Calculated properties

r²SCAN gives In3Na2Br5 (#12) a density ρ of 4.084 g cm⁻³, an average distance from each atom to its closest neighbor of 3.034 Å, a lattice constant a of 14.60 Å, a b-axis lattice constant of 4.442 Å, a c lattice constant of 11.50 Å and a lattice parameter β (conventional cell) of 120.5 °. r²SCAN gives Ca3AsBr3 (#221) a density ρ of 3.478 g cm⁻³, an average distance from each atom to its closest neighbor of 2.961 Å, a lattice constant a of 5.921 Å and an average distance from the Ca site to its 6 nearest neighbors of 2.961 Å. When it is measured, a = 5.91 Å.